Simulation summary

We ran HSE on filled β-cristobalite-type CsTaN<sub>2</sub> and found that its density is 6.479 g/cm^3, its mean nearest-neighbour distance is 2.363 Å, its unit-cell edge length a is 8.883 Å and its avg. NN distance at the Ta site (4 neighbors) is 1.923 Å. As measured, it has a = 8.779 Å (293 K, powder X-ray diffraction). When ordered Rh<sub>3</sub>Al<sub>2.5</sub>Ga<sub>1.5</sub> (Pm) is calculated with r²SCAN, the density is 7.778 g/cm^3, the mean nearest-neighbour distance is 2.515 Å, the unit-cell edge length a is 7.179 Å, the unit cell dimension b is 4.185 Å, the c lattice constant is 7.254 Å and the conventional unit cell angle β is 109.6 deg. We ran rMS-RPBEl on CaMnAlIn2 (P4/mmm) (on the lattice of BaMnAlIn2) (remark: doubtful) and found that its net spin moment is 0.39 μ_B/atom. When K<sub>3</sub>TeF (Pm-3m) is calculated with GGA-PBEsol, the hole effective mass (harmonic mean over directions) is 0.653 m0, the polycrystalline shear modulus in the Voigt-Reuss-Hill approximation is 15.17 GPa, the Hill Young's modulus E<sub>H</sub> is 37.23 GPa, the second-order elastic constant C<sub>11</sub> is 46.13 GPa and the second-order elastic constant C<sub>12</sub> is 11.01 GPa. We ran HSE on Nb2W4C3N3 (P3m1) and found that its calculated bandgap energy is 0.00 eV. When Ge<sub>7</sub>Si<sub>2</sub>C<sub>3</sub> (P3m1) is calculated with PET-OMAD-S (machine-learned potential), the K<sub>0</sub> is 100 GPa. We ran GGA-PBEsol on Nb<sub>3</sub>Al<sub>2</sub>Mo<sub>4</sub> (P-3m1) (uniaxial strain ε = -1.5% along [1-100]) and found that its average volume per atom is 15.9 A^3/atom. When Zr<sub>2</sub>MnCu (Immm) ((001)-plane biaxial strain: +1.5%) is calculated with r²SCAN, the mean density of states in a window of roughly ±0.4 eV centred on E<sub>F</sub> is 0.796 states/eV per atom, the strain-induced change in total energy is 4.756 meV/atom and the avg. in-plane stress (+ = tension) is 3.180 GPa. When Sc<sub>4</sub>IrCu<sub>3</sub> (I4/mmm) (ordered, space group I4/mmm, 42% unlike pairs) is calculated with PET-MAD-S 1.6 (machine-learned potential), the formation energy is -0.51 eV atom⁻¹. We ran MACE-MPA-0 (machine-learned potential) on Ag<sub>5</sub>SbS<sub>4</sub> (C2/m) (uniaxial strain ε = -1% along [100]) and found that its average volume per atom is 20.7 A^3/atom. Experimentally, unstrained Ag5SbS4 (Cmc21) has a volume of 20.80 Å³/atom (diffraction). When C<sub>13</sub>H<sub>16</sub>Ru (P2<sub>1</sub>2<sub>1</sub>2<sub>1</sub>) (at 2 GPa) is calculated with HISS, the calculated bandgap energy is 4.52 eV. When RbGaAsH (P6<sub>3</sub>mc) is calculated with HSE, the K<sub>0</sub> is 35 GPa. We ran GGA-PBEsol on tetragonal trizinc diphosphide (uniaxial strain ε = -1.2% along [001]) and found that its calculated smallest direct gap is 0.201 eV. Measurements on unstrained Zn3P2 (tetragonal, P42/nmc) find a band gap of 1.5 eV (direct). When Sn7Si2C3 (Cm) is calculated with MACE-MPA-0 (machine-learned potential), the lowest Γ-point phonon frequency excluding acoustic modes (imaginary reported as negative) is 41.08 cm⁻¹. We ran HSE on FeSnPb (Ima2) (opposite spins on successive (001) layers) and found that its calculated bandgap energy is 0.00 eV. When Ca<sub>2</sub>SeF<sub>2</sub> (P-3m1) is calculated with GGA-PBEsol, the second-order elastic constant C<sub>33</sub> is 127.4 GPa, the second-order elastic constant C<sub>44</sub> is 45.33 GPa, the polycrystalline Poisson's ratio ν (Hill average) is 0.261, the speed of sound (longitudinal, polycrystalline) is 5.622 km/s, the transverse sound velocity v<sub>t</sub> of the polycrystalline aggregate is 3.197 km/s and the elastic Debye temperature θ<sub>D</sub> is 403.2 K. When NiTiO<sub>3</sub> (nickel titanium trioxide) (R-3) is calculated with SevenNet-0 (machine-learned potential), the configurational energy relative to the ordered R32 structure containing 88% unlike pairs is -26.76 meV/atom. We ran TM on Re<sub>5</sub>Ni (P4/mmm) (at the lattice parameters of Mn<sub>5</sub>Ni) and found that its calculated bandgap energy is 0.00 eV. When AgNCO (Cmcm) is calculated with MS0, the calculated bandgap energy is 2.10 eV. In experiments on it, the optical gap is 4.0 eV (optical). We ran GGA-PBEsol on CaZnPH (P63mc) and found that its density is 3.526 g/cm^3, its mean nearest-neighbour distance is 2.036 Å, its unit-cell edge length a is 3.976 Å, its c lattice constant is 9.456 Å and its average distance from the Zn site to its first coordination shell is 1.690 Å. We ran MACE-MPA-0 (machine-learned potential) on CoCuAl<sub>12</sub> (R-3) and found that its lowest Γ-point phonon frequency excluding acoustic modes (imaginary reported as negative) is 32.39 cm⁻¹. When YFeB (P4/nmm) ((001)-plane biaxial strain: +1%) is calculated with MS1 (remark: doubtful: it relaxed to a cell whose proportions differ from the given one's by over 8%), the average volume per atom is 16.1 A^3/atom. When SrZrSbPO<sub>8</sub> (Cm) is calculated with SevenNet-0 (machine-learned potential) (remark: without LO-TO splitting), the highest-frequency Γ mode without LO–TO splitting is 1076 cm⁻¹. We ran vdW-DF-cx on MgMnCu<sub>2</sub>N (P4/mmm) and found that its mean density of states in a window of roughly ±0.4 eV centred on E<sub>F</sub> is 0.390 states/eV per atom and its highest spin magnetic moment among all atomic sites is 2.514 Bohr magnetons.